Computed values

| formula | space group | functional | ΔEf [eV/atom] | measured |
|---|---|---|---|---|
| PdErB4 | Pmma | r²SCAN | -0.57 | - |
| CuTmS2 | Pnma | r2SCANh | -1.66 | - |
| V2O5 | I41 | r2SCAN+U | -2.22 | V2O5 (Pmmn): formation enthalpy = -1551 kJ/mol (powder, 298 K, standard enthalpy quoted from the CRC Handbook) |
| KSe | P-62m | r²SCAN | -1.12 | - |